Simulation summary

Task: estimate the GW (G₀W₀@LDA) result for MgGeO$_3$ [No. 99] (at 0.5 GPa).
Answer: theoretical band gap 3.59 eV
Experiment gives MgGeO3 (Pbca) at ambient pressure an optical gap of 5.68 eV (polycrystal, 295 K, diffuse reflectance).

Task: estimate the PBE+U result for GdCuW$_2$O$_8$ [No. 2].
Answer: energy of formation -2.37 eV per atom

Task: estimate the DFT (LDA) result for Sr$_3$ZrHfTiO$_9$ [No. 38] ((100) biaxial strain, ε = -1.5%).
Answer: volume 12.7 Å³ per atom

Q: What does DFT (PBE) give for a sheet of In$_2$GaAl$_3$S$_9$ (remark: doubtful)?
A: The electron affinity is 5.52 eV.

Q: What does DFT (PBEsol) give for CaIn$_2$ [No. 194] (ε$_{biax}$ = +2.4% in the (0001) plane, all other strains zero)?
A: The theoretical band gap is 0.00 eV.

Q: What does DFT (PBE) give for Cu2Te [Fm-3m] (at 9 GPa)?
A: The lowest optical phonon at the zone centre (negative if imaginary) is 125.0 cm⁻¹.

Q: What does DFT (PBEsol) give for ordered Hf$_{0.5}$Ti$_{1.5}$N [No. 38] (-0.5% axial strain in the [010] direction)?
A: The longest distance from N to its first shell of neighbours is 2.196 Å and the mean transverse strain is 0.098 %.

Q: What does DFT (LDA) give for w-BN [No. 186] (+3% axial strain in the [0001] direction)?
A: The mean electron mass is 0.42 electron masses.

Task: estimate the DFT (r2SCAN) result for In3Al3N5P [P3m1] (+1.5% biaxial strain in the (0001) plane, other dimensions held).
Answer: energy relative to the unstrained cell 5.989 meV/atom and mean in-plane stress, positive in tension 4.551 GPa

Q: What does DFT (r2SCAN) give for K$_2$TaBiO$_6$ [No. 123]?
A: The lowest optical phonon at the zone centre (negative if imaginary) is -129.7 cm⁻¹.

Task: estimate the DFT (PBEsol) result for Ba$_2$TiNbO$_6$ [No. 123].
Answer: density 6.456 g/cm³, mean distance to the nearest neighbour 2.174 Å, lattice constant a 4.038 Å, lattice constant c 8.066 Å and mean distance from the Ba site to its 12 nearest neighbours 2.855 Å

Task: estimate the DFT (PBE) result for TbCoGa$_5$ [No. 123] ((100) biaxial strain, ε = +2.4%).
Answer: lattice constant c 6.963 Å, density 7.438 g/cm³, mean distance to the nearest neighbour 2.644 Å, shortest distance from Co to its first shell of neighbours 2.472 Å, longest distance from Co to its first shell of neighbours 2.534 Å and strain normal to the (100) plane -1.153 %
In the lab, unstrained TbCoGa5 (HoCoGa5 type, P4/mmm) shows a = 4.217, c = 6.809 Å.

Task: estimate the DFT (PBE) result for Au$_2$Cu [No. 164] ((0001) biaxial strain, ε = -0.75%).
Answer: lattice constant a 2.872 Å, lattice constant c 6.753 Å, density 15.75 g/cm³, mean distance to the nearest neighbour 2.691 Å, shortest distance from Au to its first shell of neighbours 2.691 Å and longest distance from Au to its first shell of neighbours 3.012 Å

Q: What does DFT (PBEsol) give for Cu$_2$IrGa [No. 225] (at 5 GPa)?
A: The volume is 12.6 Å³ per atom.

Task: estimate the PBE+SOC result for CoTe [No. 194] (ε$_{biax}$ = +1.5% in the (0001) plane, all other strains zero).
Answer: density of states at the Fermi level 0.901 states/eV per atom

Task: estimate the DFT (PBEsol) result for ZnBi$_2$SnO$_6$ [No. 146] (+1.5% [11$\bar{2}$0] uniaxial strain, lateral dimensions fixed).
Answer: mean distance to the nearest neighbour 2.096 Å, shortest distance from O to its first shell of neighbours 2.040 Å and longest distance from O to its first shell of neighbours 2.520 Å

Task: estimate the SevenNet-l3i5 (machine-learned potential) result for SnGe2Si3N8 [C2] (-1% biaxial strain in the (001) plane).
Answer: volume 11.2 Å³ per atom

Task: estimate the HSEsol result for wurtzite InN [P63mc] (-1.5% uniaxial strain along [0001]).
Answer: theoretical smallest direct gap 0.736 eV
Measurements on unstrained InN (P63mc) find a band gap of 0.7 eV (photoluminescence).

Task: estimate the DFT (PBEsol) result for Mo$_3$Ru$_6$Co [No. 156] ((0001) biaxial strain, ε = -0.75%).
Answer: net moment 0.13 μB per atom

Q: What does DFT (LDA) give for InS [No. 187] ((0001) biaxial strain, ε = -1.5%)?
A: The volume is 24.5 Å³ per atom.
Measurements on unstrained InS (Pnnm) find a volume of 23.29 Å³/atom (diffraction).

Q: What does DFT (r2SCAN) give for LaAgSb$_2$ [No. 129] ((100) biaxial strain, ε = +1.2%)?
A: The volume is 27.2 Å³ per atom.

Q: What does PBE+rVV10L give for Mo [No. 229] (at 10 GPa)?
A: The volume is 15.1 Å³ per atom.
Measurements on Mo (Im-3m) at ambient pressure find a volume of 15.57 Å³/atom (diffraction).

Task: estimate the r²SCAN+D3(BJ) result for K$_2$CuBiBr$_6$ [No. 225] (cell parameters taken from K$_2$CuBiI$_6$).
Answer: theoretical band gap 0.98 eV

Task: estimate the DFT (PBE) result for ordered Sn$_{0.5}$Ge$_{0.5}$ [No. 166].
Answer: energy of formation 0.10 eV per atom

Task: estimate the SevenNet-l3i5 (machine-learned potential) result for TiMo$_2$S$_3$Se$_3$ [No. 156] (remark: doubtful: it includes the strain energy of another functional's geometry).
Answer: energy of formation -0.85 eV per atom

Task: estimate the DFT (PBE) result for TiSi$_3$C$_3$Sn [No. 156].
Answer: density of states within about 0.2 eV of the Fermi level 0.309 states/eV per atom, spin polarisation near the Fermi level 21.42 % and largest spin moment on one atom 0.085 μB

Task: estimate the DFT (LDA) result for Fe$_3$RuPtNi [No. 156] (remark: not the ground state; doubtful).
Answer: spin polarisation near the Fermi level 27.30 %

Task: estimate the WC result for fluorite-type LuH$_2$ [No. 225] (remark: doubtful: it includes the strain energy of another functional's geometry).
Answer: energy of formation -0.74 eV per atom
Experimentally, it has a formation enthalpy of -208 kJ/mol.

Task: estimate the DFT (PBE) result for InB$_3$O$_6$ [No. 5].
Answer: volume 12.4 Å³ per atom

Task: estimate the PBE+U result for Na4Fe3NiO8 [R-3m].
Answer: volume 10.9 Å³ per atom

Task: estimate the EAM (force field) result for B33 CuZr ((100) biaxial strain, ε = +1.5%) (remark: doubtful: it relaxed to a cell whose proportions differ from the given one's by over 8%).
Answer: volume 18.5 Å³ per atom

Task: estimate the DFT (PBEsol) result for Cd$_3$SeTe$_2$ [No. 164].
Answer: volume 25.2 Å³ per atom